CaGeTe2 (space group Pm, #6) by r2SCAN+rVV10 -> heat of formation -0.95 eV/atom
Ag2HgSiTeS3 (space group Cm, #8) by r2SCAN+rVV10 -> heat of formation -0.32 eV/atom
ZrMoO5 (space group P-1, #2) by r2SCAN+rVV10 -> heat of formation -2.78 eV/atom
Ti2CrGa5 (space group P4/mmm, #123) by DFT (r2SCAN) -> heat of formation -0.35 eV/atom
CoAl3 (space group P42/mnm), no spin by DFT (r2SCAN) -> heat of formation -0.33 eV/atom [measured: CoAl3 (phase not stated): formation enthalpy = -36.4 kcal/mol (298 K)]
beta-silicon nitride (space group P63/m, #176) by DFT (r2SCAN) -> heat of formation -1.28 eV/atom [measured: formation enthalpy = -828 kJ/mol (powder, 298.15 K, fluorine combustion calorimetry)]
Y2SbO5 (space group P21/m, #11) by r2SCAN+rVV10 -> heat of formation -3.11 eV/atom
Ga2HfO5 (space group Cc, #9) by DFT (r2SCAN) -> heat of formation -2.69 eV/atom
NaNb6Se8 (space group P-3) by DFT (r2SCAN) -> heat of formation -1.04 eV/atom
Cu2O2(SeO4) (space group C2, #5) by r2SCAN+rVV10 -> heat of formation -0.53 eV/atom
Sc3O4 (space group Cc) by DFT (r2SCAN) -> heat of formation -3.61 eV/atom
Al3B2 (space group P2/m, #10) by DFT (r2SCAN) -> heat of formation 0.00 eV/atom
BaGa2MoS6 (space group P21) by DFT (r2SCAN) -> heat of formation -1.22 eV/atom
CaRuSiSe5 (space group P212121, #19) by DFT (r2SCAN) -> heat of formation -0.76 eV/atom
InZr2SiN5 (space group P2/c, #13) by DFT (r2SCAN) -> heat of formation -1.22 eV/atom
MnPdSb6 (space group Pn-3, #201) by r2SCAN+rVV10 -> heat of formation -0.15 eV/atom
V2SiO4 (space group Fddd) by DFT (r2SCAN) -> heat of formation -2.45 eV/atom
SrNi2C2 (space group Cmmm, #65) by DFT (r2SCAN) -> heat of formation 0.02 eV/atom
LaW2As5 (space group P-1, #2) by r2SCAN+rVV10 -> heat of formation -0.44 eV/atom
Sr3NiZn2Sb4 (space group P-1) by DFT (r2SCAN) -> heat of formation -0.74 eV/atom
BaSnMoO6 (space group P-1, #2), NSP calculation by DFT (r2SCAN) -> heat of formation -2.37 eV/atom
SrAuGe (space group I41md) by DFT (r2SCAN) -> heat of formation -0.75 eV/atom
BiGeTe3 (space group P-31m, #162) by r2SCAN+rVV10 -> heat of formation -0.19 eV/atom
Sn2NbSiS6 (space group P-1, #2) by r2SCAN+rVV10 -> heat of formation -0.76 eV/atom